Computed values

According to r²SCAN+SOC, Mo2 N3 Zr1 in P-6m2 (lattice parameters set to ZrNb<sub>2</sub>N<sub>3</sub> values) has a computed band gap of 0.00 eV.

According to GW (G0W0@r²SCAN), B1 Cl2 O3 Rb1 Zn2 in R32 has a computed band gap of 6.50 eV. As measured, it has an optical gap of 6.26 eV (UV absorption).

According to MS-B86bl, Hf2ZnN in R-3m (+2.4% biaxial strain in the (0001) plane, other dimensions held) has a computed band gap of 0.00 eV.

According to SCAN0, Br5 In1 K4 in I4/m has a computed band gap of 4.66 eV.

According to HSE, As1 Ga1 In4 P4 in Imm2 (lattice parameters set to In<sub>4</sub>GaP<sub>4</sub>Sb values) has a computed band gap of 0.94 eV.

According to AM05, Rh3Ga2Al in P4/mmm (on the lattice of Co3Ga2Al) has a computed band gap of 0.00 eV.

At the HSE level, Ga3 La1 Zn1 in I-4m2 shows a computed band gap of 0.00 eV.

According to rMS-RPBEl, MnRuAl in P4/nmm has a computed band gap of 0.00 eV.

At the HSE level, ordered AlP<sub>0.25</sub>As<sub>0.75</sub> in R3m (2 GPa) shows a computed band gap of 2.03 eV.

According to HSE, Ag2 Pb1 Te4 Zn1 in I-42m (2 GPa) has a computed band gap of 0.00 eV.

At the M11 level, Br1 Cl1 F2 Sr2 in P4mm (lattice parameters set to Ba<sub>2</sub>F<sub>2</sub>ClBr values) shows a computed band gap of 11.01 eV.

According to HSE, ordered EuSe<sub>0.5</sub>Te<sub>0.5</sub> in Pmmn (remark: doubtful) has a computed band gap of 0.32 eV.

According to HSE, LiBrF2 in R-3m has a computed band gap of 2.46 eV.

At the M06 level, Hf2 N3 Na1 in P-3m1 (biaxial ε<sub>∥</sub> = -0.5%, (0001) plane) shows a computed band gap of 3.77 eV.

According to AM05, ordered AlSb<sub>0.75</sub>As<sub>0.25</sub> in R-3m (3 GPa) has a computed band gap of 0.00 eV.

At the HSE level, Au2 Pd1 Zn2 in R-3m (biaxial ε<sub>∥</sub> = -0.5%, (0001) plane) shows a computed band gap of 0.00 eV.

According to GGA-PBEsol, Al1 V2 Zn2 in P1 has a computed band gap of 0.00 eV.

At the r²SCAN level, KNa2LaI6 in R3 (+1% biaxial strain in the (0001) plane) shows a computed band gap of 3.54 eV.

According to HSE, ScNaTe2 in P-3m1 has a computed band gap of 1.48 eV. As measured, ScNaTe2 (R-3m) has a band gap of 1.2 eV (powder, optical absorption).

At the HSE level, Ba2 Br2 Hg1 O2 in C2/m (+1.2% [001] uniaxial strain) (remark: doubtful: the step to a band edge, which was taken from another method's bands, may not hold here) shows a computed band gap of 4.94 eV.

According to M05, B1 SrO (-2.4% [111] uniaxial strain, lateral dimensions fixed) has a computed band gap of 6.02 eV. Experiment gives unstrained SrO (Fm-3m) a band gap of 5.7 eV.

According to SCAN+rVV10, rocksalt MgSe in Fm-3m (-0.75% [111] uniaxial strain) has a computed band gap of 2.36 eV. In experiments on unstrained MgSe (zinc blende, F-43m), the band gap is 4.05 eV (300 K).

According to r²SCAN+rVV10, Ag1 Cu1 S1 Si1 Te3 Zn1 in P1 (biaxial ε<sub>∥</sub> = -0.8%, (001) plane) has a computed band gap of 0.62 eV.

According to HSE, Cs1 O4 Rb1 Y2 in P-6m2 has a computed band gap of 4.52 eV.

According to r²SCAN, Al2 Se1 Te4 in I4/m has a computed band gap of 1.27 eV.

At the HSE03+SOC level, Ta9Sn2Pb in C2/m (-2.4% biaxial strain in the (100) plane) shows a computed band gap of 0.00 eV.

According to GW (G0W0@HSE06), C3 N1 Sc5 in P6<sub>3</sub>mc has a computed band gap of 0.63 eV.

According to GGA-PBEsol, Cu2CdSiS2Te2 in C2 (+1% uniaxial strain along [001]) has a computed band gap of 0.58 eV.

At the B1WC level, Ca1 H2 S2 in P-3m1 shows a computed band gap of 4.49 eV.

At the RS-DDH level, RbMgSbI6 in P312 shows a computed band gap of 3.85 eV.

According to HSE, Hg4 S2 Se1 Te1 in Cm has a computed band gap of 0.00 eV.

According to HSE06+D3, Au2 Si1 Te3 in Cmc2<sub>1</sub> has a computed band gap of 1.66 eV.